Task: estimate the HSE06@PBE result for Mg2ZnO3 (#164) (-1% biaxial strain in the (11-20) plane).
Answer: calculated band gap 5.07 eV

Q: What does rSCAN give for ordered Ga0.75Al0.25P (#156) (on the lattice of Ga3AlAs4)?
A: The calculated band gap is 1.41 eV.

Task: estimate the PBEsol result for C15 NbCr2 (#227) (+2% biaxial strain in the (111) plane).
Answer: calculated band gap 0.00 eV

Task: estimate the PBEsol result for Mo2F5 (C2/c).
Answer: calculated band gap 0.00 eV

Task: estimate the HSE06 result for SrPbTi2O6 (#25) (+2.4% biaxial strain in the (100) plane).
Answer: calculated band gap 3.31 eV
In experiments on Pb0.5Sr0.5TiO3 (alloy), the optical gap is 3.55 eV (film).

Task: estimate the GW (G0W0 from PBE) result for ordered LiCl0.75Br0.25 (#65).
Answer: calculated band gap 7.87 eV

Task: estimate the PBEsol result for TiRuNi2Si8 (#10) (at 2 GPa).
Answer: calculated band gap 0.00 eV

Task: estimate the LDA result for ordered WS1.25Se0.75 (#8) (Cm order with 50% unlike pairs).
Answer: calculated band gap 0.87 eV

Q: What does r2SCAN give for PbCd3S4 (#160)?
A: The calculated band gap is 1.67 eV.

Task: estimate the WC result for a 2D form of ordered W0.5Mo0.5S2 (-0.75% biaxial strain in its plane).
Answer: calculated band gap 1.78 eV

Q: What does PBE give for In3GaAlSb5 (Cm) (+0.5% uniaxial strain along [100])?
A: The calculated band gap is 0.00 eV.

Task: estimate the PBEsol0 result for HgCd2S2Se (#156).
Answer: calculated band gap 1.51 eV

Q: What does PBE give for ordered Sn0.5Ge0.5O2 (#31) (+0.5% uniaxial strain along [100])?
A: The calculated band gap is 0.71 eV.

Q: What does GW (G0W0 from PBE) give for half-Heusler ScNiSb (F-43m)?
A: The calculated band gap is 0.66 eV.
As measured, it has a band gap of 0.38 eV (Arrhenius fit of resistivity).

Task: estimate the PBEsol result for RuNiZnSn (#99).
Answer: calculated band gap 0.00 eV

Q: What does HSE06 give for ordered Ge0.75Si0.25 (#115)?
A: The calculated band gap is 0.78 eV.